Simulation summary

CaSc2HfO6 [P4/mmm]
functional: DFT-PBEsol
energy of formation: -2.9 eV/atom

TiHfPb$_{2}$O$_{6}$ [No. 99], (100) in-plane biaxial strain of +1.5%
functional: DFT-PBE
volume: 14 Å³/atom

BiSnSbSe$_{4}$ [No. 160]
functional: rev-vdW-DF2
lattice constant a: 4.139 Å
lattice constant c: 39.65 Å
density: 6.481 g/cm³
mean distance to the nearest neighbour: 2.871 Å

NiSnO$_{3}$ (nickel(II) stannate) [No. 148]
functional: DFT-PBE
remark: doubtful
hole mass (harmonic mean over directions): 6.628 m_e

ordered Sn$_{0.375}$Ge$_{0.0625}$Si$_{0.5625}$ [No. 160]
functional: GFN1-xTB (tight binding)
elastic constant C44: 15.28 GPa
Poisson's ratio (Hill average): 0.410
Vickers hardness (empirical estimate): 1.724 GPa
longitudinal speed of sound in a polycrystal: 4.252 km/s
transverse speed of sound in a polycrystal: 1.662 km/s
elastic Debye temperature: 189.2 K

wurtzite aluminium antimonide
functional: vdW-DF-cx
volume: 30 Å³/atom
experiment: AlSb (F-43m): volume 28.86 Å³/atom (diffraction)

Re2S3Se [P-6m2]
functional: rev-vdW-DF2
density of states within about 0.4 eV of the Fermi level: 0.790 states/eV per atom

S [C2/m]
functional: DFT-PBE
mean distance from the S site to its 6 nearest neighbours: 2.829 Å

MoWV$_{2}$Ti$_{2}$ [No. 12]
functional: DFT-PBE
lowest optical phonon at the zone centre (negative if imaginary): 136.0 cm⁻¹

TiSi (titanium monosilicide) [No. 65], +1% strain applied along the [010] axis
functional: MACE-MPA-0 (machine-learned potential)
volume: 15 Å³/atom

L12 Co$_{3}$Nb [No. 221], (001) in-plane biaxial strain of -1%
functional: DFT-PBE
density: 9.465 g/cm³
mean distance to the nearest neighbour: 2.541 Å
shortest distance from Co to its first shell of neighbours: 2.541 Å
longest distance from Co to its first shell of neighbours: 2.566 Å
strain normal to the (001) plane: 0.961 %

Al$_{3}$NiCoRu [No. 99], in the RuIrNiAl$_{3}$ lattice
functional: DFT (LDA)
density of states within about 0.2 eV of the Fermi level: 0.445 states/eV per atom
largest spin moment on one atom: 0.000 μB